First-principles data

Formula; Symmetry; Case; Functional; Remark; Result; expt.
monoclinic ordered GaP₀.₂₅Sb₀.₇₅; Cm; biaxial ε_∥ = -0.8%, (001) plane; CHGNet 0.3.0 (machine-learned potential); -; lowest optical phonon frequency at Γ (imaginary shown as negative) 40.25 cm⁻¹; -
tetragonal LaPb₂PdZn; I-4m2; -; DFT-HSE06; without LO-TO splitting; top zone-centre optical mode 156 cm⁻¹; -
rhombohedral CLiTi₂; R3m; -; rMS-RPBEl; -; mean atomic volume 15.6 A^3/atom; -
monoclinic AgCoTe₄; P2/m; at a pressure of 1.5 GPa; DFT-PBEsol; without LO-TO splitting; top zone-centre optical mode 247 cm⁻¹; -
tetragonal MoPtW₂; P4/mmm; -; DFT-r2SCAN; -; heat of formation -0.01 eV/atom; -
Fe2Pt2Al; C2/m; -; optB86b-vdW; -; net magnetization 1.09 μ_B/atom; -
cubic CuRhSiZn; F-43m; -; r²SCAN+SOC; -; mean atomic volume 12.7 A^3/atom; -
orthorhombic CHf₃N₃Nb; Immm; -; DFT-r2SCAN; -; heat of formation -1.58 eV/atom; -
cubic TaZn₄Zr; F-43m; -; HSE12s; -; computed band gap 0.00 eV; -
tetragonal AlCd₂LiO₄; I-42m; -; TASK; doubtful; hole effective mass m_h* harmonically averaged over directions 2.816 m0; -
triclinic HfPtS₅SeSn; P1; -; DFT-r2SCAN; doubtful; hole effective mass m_h* harmonically averaged over directions 1.186 m0; -
trigonal C₃TiVW; P3m1; biaxial ε_∥ = -0.5%, (10-10) plane; DFT-r2SCAN; -; lowest optical phonon frequency at Γ (imaginary shown as negative) 107.4 cm⁻¹; -
tetragonal Ir₆WZr; P4/mmm; -; DFT-r2SCAN; -; heat of formation -0.60 eV/atom; -
γ-InSe; -; -; r²SCAN+D3(BJ); without LO-TO splitting; top zone-centre optical mode 229 cm⁻¹; highest zone-centre phonon 227 cm⁻¹ (gamma (layered), Raman)
rhombohedral BiLa₆S₁₂; R-3; -; DFT-r2SCAN; -; heat of formation -1.95 eV/atom; -
Ti2CoAl3; R-3m; -; DFT-r2SCAN; -; density of states N(E) averaged over approximately E_F ± 0.2 eV 0.854 states/eV per atom; -